{"formula": "ErCl₃", "sg": "Cmcm", "xc": "HSE06", "remark": "4f levels left out", "theoretical bandgap [eV]": 4.99}
{"formula": "Na₂MoO₄", "sg": "Fd3̄m", "xc": "PBE", "volume [Å³ per atom]": 14.0, "expt.": "volume = 13.50 Å³/atom (298 K, diffraction)"}